DFT results

Task: estimate the DFT-HSE06 result for Mg substituting for Zn in CdHg2ZnTe4 (P-42m) (1 in 4).
Answer: computed largest energy gap near the Fermi level 0.928 eV and computed HOMO-LUMO gap 0.928 eV

Task: estimate the DFT-PBEsol result for Mo substituting for Ta in Na2LiTaS4 (P-42m) (1 in 4).
Answer: computed largest energy gap near the Fermi level 2.156 eV and computed HOMO-LUMO gap 0.000 eV

Q: What does DFT-HSE06 give for a neutral Te vacancy in Rb2KTeH (P4/mmm) (40-atom cell)?
A: The computed largest energy gap near the Fermi level is 2.197 eV and the computed HOMO-LUMO gap is 0.874 eV.

Task: estimate the HISS result for a substitutional vanadium impurity at the Hf site in zircon-type HfSiO₄ (12.5% V-doped).
Answer: computed largest energy gap near the Fermi level 4.662 eV, computed HOMO-LUMO gap 4.662 eV, total spin magnetic moment of the cell 1 Bohr magnetons and largest single-site spin moment (m_max) 0.950 Bohr magnetons
As measured, undoped HfSiO4 (amorphous) has a band gap of 6.0 eV.

Task: estimate the DFT-HSE06 result for a substitutional I impurity at the Se site (I_Se) (site 1 of 3) in BaYBSe₄ (P2₁/m) (1 out of 16).
Answer: computed largest energy gap near the Fermi level 1.110 eV, computed HOMO-LUMO gap 1.110 eV, total spin magnetic moment of the cell 1 Bohr magnetons and largest single-site spin moment (m_max) 0.254 Bohr magnetons

Q: What does r2SCAN+D3(BJ) give for a neutral S-on-Ag antisite in NaAgGa2S4 (I-4) (32-atom cell)?
A: The computed largest energy gap near the Fermi level is 1.059 eV and the computed HOMO-LUMO gap is 0.924 eV.

Task: estimate the HISS result for a neutral vacant Y site (Va_Y) (site 1 of 2) in Y₂Sc₃AlN₆ (C2) (48-site supercell) (remark: doubtful: the moment doesn't fit the electron count, so bands are partly filled on this k-mesh).
Answer: computed largest energy gap near the Fermi level 0.849 eV, computed HOMO-LUMO gap 0.000 eV, total spin magnetic moment of the cell 2.249 Bohr magnetons and largest single-site spin moment (m_max) 0.711 Bohr magnetons

Q: What does HSE06@PBE give for a substitutional Se impurity at the S site (Se_S) (next to 1 Hf, 1 Sn and 1 Zr) in HfZrSn₂S₈ (C2/m) (1 out of 16)?
A: The computed largest energy gap near the Fermi level is 1.019 eV and the computed HOMO-LUMO gap is 1.019 eV.

Q: What does BEEF-vdW give for Li₁₂Nb₄PO₁₃ (P1) (remark: doubtful)?
A: The computed largest energy gap near the Fermi level is 0.939 eV.

Task: estimate the DFT-PBEsol result for a substitutional N impurity at the O site (N_O) in Cs₂OsO₂F₄ (I4/mmm) (1 out of 8).
Answer: computed largest energy gap near the Fermi level 1.013 eV and computed HOMO-LUMO gap 0.078 eV

Q: What does DD-r2SCANH give for MgZnO₂ (P2/m)?
A: The computed largest energy gap near the Fermi level is 5.359 eV and the computed HOMO-LUMO gap is 5.359 eV.
Measurements on MgZnO2 (alloy, P63mc) find a band gap of 4.5 eV (film).

Task: estimate the DD-RSH-CAM+SOC result for Tl₄ZrS₄ (C2/m).
Answer: computed largest energy gap near the Fermi level 1.688 eV and computed HOMO-LUMO gap 1.688 eV

Task: estimate the PBE0 result for In₄Ga₂P₅As (Cm).
Answer: computed largest energy gap near the Fermi level 1.940 eV and computed HOMO-LUMO gap 1.940 eV

Task: estimate the WC result for a substitutional Hg impurity at the Zn site (Hg_Zn) in defect chalcopyrite ZnAl₂Te₄ (1 out of 5).
Answer: computed largest energy gap near the Fermi level 1.520 eV and computed HOMO-LUMO gap 1.520 eV

Q: What does DD-r2SCANH give for a substitutional B impurity at the C site (B_C) (site 1 of 2) in NaLaC₂O₆ (Pmc2₁) (1 out of 8) (remark: doubtful: the run may have ended in a false, metastable or unconverged electronic or spin state)?
A: The computed largest energy gap near the Fermi level is 7.313 eV and the computed HOMO-LUMO gap is 0.000 eV.

Q: What does HISS give for a substitutional Ga impurity at the Mo site (Ga_Mo) (site 2 of 2) in Zn₃Mo₂O₉ (P2₁/m) (1 out of 4)?
A: The computed largest energy gap near the Fermi level is 1.885 eV, the computed HOMO-LUMO gap is 1.028 eV, the total spin magnetic moment of the cell is 3 Bohr magnetons and the largest single-site spin moment (m_max) is 0.835 Bohr magnetons.